First-principles data

Au$_2$SrO$_4$ [I4$_1$/a, tetragonal] by r2SCAN+rVV10 => energy of formation -1.29 eV per atom
Al$_2$MgSc(101) [P4/mmm, tetragonal] by DFT (r2SCAN) => work function 3.68 eV
Sn$_4$Nd$_2$La$_3$(102) [P2$_1$/c, monoclinic] by r2SCAN+rVV10 => surface energy 1.07 J/m²
In$_{12}$TaP$_{11}$F$_{72}$ [P$\bar{3}$m1, trigonal] by DFT (r2SCAN) => density 3.72 g/cm³, energy above competing phases 37 meV/atom, cohesive energy 4.09 eV/atom
Zn$_2$PtMn(110) [Fm$\bar{3}$m, cubic], slab: large by RPBE => adsorption energy of O by RPBE -0.226 eV
Mo$_3$Al$_2$O$_{12}$(100) [Pbcn, orthorhombic] by DFT (r2SCAN) => ionization potential 8.49 eV
TiCeGe(001) [I4/mmm, tetragonal] by DFT (r2SCAN) => surface energy 0.80 J/m²
TaRhGe [Pnma], (101) surface by DFT (r2SCAN) => work function 4.36 eV
ordered Mg$_{0.5}$Cd$_{0.5}$Se [P$\bar{4}$m2, tetragonal] by hybrid DFT (HSE06) => theoretical least direct gap 2.44 eV, theoretical band gap with spin-orbit coupling 2.31 eV, density 4.43 g/cm³, energy above competing phases 5 meV/atom
FeAsS [P21/c] by DFT (r2SCAN) => volume 14.2 Å³ per atom [lab value: volume = 14.62 Å³/atom (diffraction)]
Bi3InTe6 [R3m] by HSE06+D3 => net moment 0.00 μB per atom
Al$_7$Ba$_2$Si [P$\bar{4}$m2, tetragonal] by DFT (r2SCAN) => spin polarisation of the current, negative for the minority spin 0.00 %, lowest plasma frequency of any direction 1.36 eV, highest plasma frequency of any direction 5.04 eV, resistivity times mean free path 24.6 10⁻¹⁶ Ω m², resistivity times mean free path, along the best axis 17.4 10⁻¹⁶ Ω m², resistivity times mean free path, along the worst axis 143.3 10⁻¹⁶ Ω m²